[SevenNet-0 (machine-learned potential)] ordered Cd0.8Zn0.2Se [I-4m2, tetragonal]: E_f = -0.6 eV atom⁻¹
[revPBE+D3(BJ)] Ca1 Cd1 F4 (101) surface [P4/mmm, tetragonal], 6.4 Å slab: ionization energy = 7.9 eV
[PBEsol] silver indium disulfide (AgInS2) [Pna21, orthorhombic], (010) slab, 16.3 Å slab: E_vac − E_CBM = 4.9 eV
[PBEsol] As4 In6 P1 Sb1 [Cm, monoclinic]: crystallographic density D_x = 5.504 g/cm^3, average distance from each atom to its closest neighbor = 2.614 Å, a-axis length = 7.479 Å, b lattice parameter = 12.95 Å, lattice parameter c = 7.109 Å, lattice angle β of the conventional cell = 90.00 °
[PBEsol] Ru1 Ta1 [R-3m, rhombohedral], Ti substitutional on Ta, 1/16 substitution: DOS near E_F (about ±0.4 eV) = 1.078 states/eV per atom
[PET-OMAD-S (machine-learned potential)] Al3 Ga3 N5 P1 [P3m1, trigonal], neutral Ga vacancy (site 1 of 3), 36-atom host supercell, chemical potentials taken from the elemental phases: defect formation energy = 4.7 eV
[RPBE+D3] gallium(III) antimonide (GaSb) [I-4m2, tetragonal], (100) slab, 13.9 Å slab: DOS near E_F (about ±0.2 eV) = 0.437 states/eV per atom
[PBE] F4 H3 K1 [R-3c, rhombohedral], neutral K vacancy, 32-atom host supercell, chemical potentials taken from the elemental phases: defect formation energy = 7.6 eV
[LDA] w-aluminium nitride, neutral Al vacancy, 36 atoms/cell: computed widest band gap in the vicinity of the Fermi level = 3.657 eV, computed highest occupied to lowest unoccupied eigenvalue gap = 0.165 eV [experimental value: undoped AlN (P63mc): band gap = 6.28 eV]
[LDA] ilmenite-type magnesium metagermanate (0001) surface, 18.6 Å slab: E_vac − E_CBM = 2.7 eV
[PBEsol] orthorhombic TiNiSi: a-axis length = 6.092 Å, b lattice parameter = 3.627 Å, lattice parameter c = 6.952 Å [experimental value: a = 6.139 Å (powder, Guinier X-ray diffraction, on the paper's own axes)]
[PBE] PbS [P63mc], (10-10) surface, 3.6 Å film: surface energy per unit area = 0.3 J m⁻²